| Compound | Space group | Theory | Remark | Result | observed |
|---|---|---|---|---|---|
| Cd2SiO4 | I4/mmm | PBEsol | without LO-TO splitting | highest zone-center phonon frequency 791 cm-1 | - |
| CuZr2N | R-3m, no. 166 | r2SCAN | - | density of states within about 0.2 eV of the Fermi level 0.374 states/eV per atom; mean Fermi velocity 4.195 10⁵ m/s; Drude plasma energy (mean over directions) 3.594 eV; Drude plasma energy (in the basal plane) 3.670 eV; Drude plasma energy (along c) 3.438 eV; resistivity times mean free path, ρλ (mean over directions) 17.87 10⁻¹⁶ Ω m² | - |
| NiMgGe | P4/nmm | SG4 | - | density of states within about 0.2 eV of the Fermi level 0.581 states/eV per atom | - |
| chalcopyrite AgInTe2 | - | r2SCAN | without LO-TO splitting | highest zone-center phonon frequency 164 cm-1 | highest zone-centre phonon 168 cm⁻¹ (far-infrared reflectivity) |